First-principles data

We ran DFT-PBEsol on BeHgS2 (P3m1) (remark: without LO-TO splitting) and found that its highest optical phonon frequency at Γ is 582 cm^-1.
We ran PET-MAD-S 1.6 (machine-learned potential) on VNbCN (P3m1) (remark: without LO-TO splitting) and found that its highest optical phonon frequency at Γ is 711 cm^-1.
When rock-salt NaBr (Fm-3m) (at 0.5 GPa) is calculated with DFT-PBEsol (remark: without LO-TO splitting), the highest optical phonon frequency at Γ is 145 cm^-1. Experimentally, NaBr (Fm-3m) has a highest zone-centre phonon of 135 cm⁻¹ (film, far-infrared transmission).
When B2 PdCu is calculated with DFT-PBEsol (remark: without LO-TO splitting), the highest optical phonon frequency at Γ is 223 cm^-1.